Simulation summary

formula & space group & case & theory & remark & result & experiment \\
\hline
ordered TiCl$_{1.5}$Br$_{1.5}$ & Amm2 & - & PBEsol+DMFT & - & largest lasting moment of a d shell in the paramagnet 0.523 μB; largest instantaneous moment of a d shell 1.429 μB; mass enhancement of the quasiparticles 1.608 & - \\
MgAuP & P6$_3$/mmc & P = 8 GPa & r²SCAN & - & volume 17 Å³ per atom & - \\
Bi2SbS2 & C2/m & +1.5% biaxial strain in the (001) plane & r²SCAN & - & volume 30 Å³ per atom & - \\
Ir$_7$RhNi$_2$ & P3m1 & [0001] axis strained uniaxially by -3% & HSE & - & theoretical band gap 0.0 eV & - \\
Ba2MnZn2As2O2 & I4/mmm & spins alternating (001) planes & GGA-PBEsol & - & lattice constant a 4.177 Å; lattice constant c 19.04 Å; density 6.419 g/cm³; mean distance to the nearest neighbour 2.438 Å & Ba2MnZn2As2O2 (I4/mmm): a = 4.234 Å \\
Sc$_2$Co$_3$Al & P6$_3$/mmc & in the Sc$_2$Co$_3$In lattice & r²SCAN & - & mean distance to the nearest neighbour 2.649 Å; mean distance from the Al site to its 6 nearest neighbours 2.634 Å & - \\
RbLiH$_2$Br$_2$Cl$_2$ & C2 & [010] axis strained uniaxially by +2.4% & r²SCAN & - & mean electron mass 0.44 electron masses & - \\
Ta$_2$Co & I4/mcm & [001] axis strained uniaxially by +1.6% & GGA-PBEsol & doubtful: the average over energy may be far from the value at the Fermi level itself, and can even change the other way & density of states within about 0.2 eV of the Fermi level 0.842 states/eV per atom & - \\
Fe$_3$CoNi$_{12}$ & P4/mmm & - & SevenNet-0 (machine-learned potential) & - & bulk modulus 179 GPa & - \\
Al$_6$N$_2$P$_3$As & P3m1 & under biaxial strain of +2% in the (0001) plane, other dimensions fixed & LDA & - & energy relative to the unstrained cell 9.216 meV/atom; mean in-plane stress, positive in tension 4.255 GPa & - \\
Ba$_2$MoWO$_8$ & I$\bar{4}$ & - & GGA-PBEsol & - & mean electron mass 1.89 electron masses & - \\
BaSbAsO$_6$ & P$\bar{3}$1m & - & MACE-MPA-0 (machine-learned potential) & - & shear modulus (Hill average) 45.46 GPa; Young's modulus (Hill average) 116.7 GPa; elastic constant C11 210.2 GPa; elastic constant C12 87.18 GPa; elastic constant C13 39.58 GPa; elastic constant C33 113.5 GPa & - \\
PbSnTe$_2$ & P4/mmm & - & LDA & - & volume 32 Å³ per atom & - \\
Pt5Ni7 & Cm & - & EAM (force field) & - & lowest optical phonon at the zone centre (negative if imaginary) 86.47 cm⁻¹ & - \\
AgCuZnSiTe4 & I-4 & - & PET-MAD-S 1.6 (machine-learned potential) & - & energy of formation -0.2 eV per atom & - \\
NpSn$_3$ & P4/mmm & ε$_{biax}$ = +1.5% in the (100) plane & PBEsol+SOC & - & theoretical band gap 0.0 eV & unstrained NpSn3 (phase not stated): band gap = 0 eV (metallic, no gap) \\
n-decane (C$_{10}$H$_{22}$) & - & P = 1 GPa & mBJ & doubtful & hole mass (harmonic mean over directions) 4.481 m_e & - \\
C$_{24}$H$_{56}$BiI$_9$N$_4$ & P$\bar{1}$ & - & HSE & - & theoretical band gap 2.8 eV & optical gap = 1.58 eV (absorption onset) \\
C10H8BrN3O2 & P21/m & - & r2SCAN+D3(BJ) & - & energy of formation -0.1 eV per atom & - \\
double perovskite strontium aluminum niobate & - & ε$_{biax}$ = -1.5% in the (001) plane & r²SCAN & - & mean electron mass 0.92 electron masses & - \\
Ta$_2$MoGe$_2$Si$_4$ & C2 & P = 9 GPa & GGA-PBEsol & - & volume 14 Å³ per atom & - \\
MoNi7 & P-6m2 & -1% biaxial strain in the (0001) plane & HSE12s & - & theoretical band gap 0.0 eV & - \\
C$_{28}$H$_{32}$CdO$_9$ & C2 & P = 3 GPa & HSE06+D3(BJ) & - & mean electron mass 2.44 electron masses & - \\
AlGa3O6 & R3 & +2% biaxial strain in the (0001) plane & r²SCAN & - & theoretical band gap 3.7 eV & Al0.5Ga1.5O3 (alloy, monoclinic beta, C2/m): band gap = 5.15 eV (film, XPS energy loss onset) \\